{"compound": "Hf2Pd3Ag", "space_group": "P4mm, tetragonal", "method": "PET-OMat-S (machine-learned potential)", "remark": "without LO-TO splitting", "maximum zone-center phonon frequency (no LO-TO splitting) [cm^-1]": 178}
{"compound": "Sr2CuO3", "space_group": "Immm, orthorhombic", "system": "(001) in-plane biaxial strain of +1.2%", "method": "DFT (PBEsol)", "remark": "without LO-TO splitting", "maximum zone-center phonon frequency (no LO-TO splitting) [cm^-1]": 499}
{"compound": "Sr3Ti2SnO9", "space_group": "P-3m1", "system": "-1.2% uniaxial strain along [11-20]", "method": "DFT (PBEsol)", "remark": "without LO-TO splitting", "maximum zone-center phonon frequency (no LO-TO splitting) [cm^-1]": 832}
{"compound": "NiPt3", "space_group": "Pm-3m, cubic", "system": "with the lattice vectors of TaPt3", "method": "DFT (PBEsol)", "remark": "without LO-TO splitting", "maximum zone-center phonon frequency (no LO-TO splitting) [cm^-1]": 160}
{"compound": "15R-ZnS", "system": "uniaxially strained by +3.6% along [11-20]", "method": "DFT (r2SCAN)", "remark": "without LO-TO splitting", "maximum zone-center phonon frequency (no LO-TO splitting) [cm^-1]": 337, "measured": "unstrained ZnS (F-43m): highest zone-centre phonon 276.9 cm⁻¹ (inelastic neutron scattering at room temperature)"}
{"compound": "NaAgYInI6", "space_group": "R3, rhombohedral", "system": "(0001) in-plane biaxial strain of +1%", "method": "PET-MAD-S 1.6 (machine-learned potential)", "remark": "without LO-TO splitting", "maximum zone-center phonon frequency (no LO-TO splitting) [cm^-1]": 157}
{"compound": "L12 MnNi3", "system": "(001) in-plane biaxial strain of -1.6%", "method": "MACE-MPA-0 (machine-learned potential)", "remark": "without LO-TO splitting", "maximum zone-center phonon frequency (no LO-TO splitting) [cm^-1]": 275}
{"compound": "MoVB4", "space_group": "P6/mmm, hexagonal", "method": "PET-MAD-S 1.6 (machine-learned potential)", "remark": "without LO-TO splitting", "maximum zone-center phonon frequency (no LO-TO splitting) [cm^-1]": 831}
{"compound": "In3AlPAs3", "space_group": "R3m", "system": "+3% uniaxial strain along [1-100], other dimensions held", "method": "MACE-MPA-0 (machine-learned potential)", "remark": "without LO-TO splitting", "maximum zone-center phonon frequency (no LO-TO splitting) [cm^-1]": 320}
{"compound": "ZrTi2InB", "space_group": "P4/mmm, tetragonal", "method": "PET-OMat-S (machine-learned potential)", "remark": "without LO-TO splitting", "maximum zone-center phonon frequency (no LO-TO splitting) [cm^-1]": 640}
{"compound": "AsSeCl", "space_group": "C2/m, monoclinic", "method": "DFT (LDA)", "remark": "without LO-TO splitting", "maximum zone-center phonon frequency (no LO-TO splitting) [cm^-1]": 284}
{"compound": "In2Al2N3As", "space_group": "Pmm2", "method": "hybrid DFT (HSE06)", "remark": "without LO-TO splitting", "maximum zone-center phonon frequency (no LO-TO splitting) [cm^-1]": 617}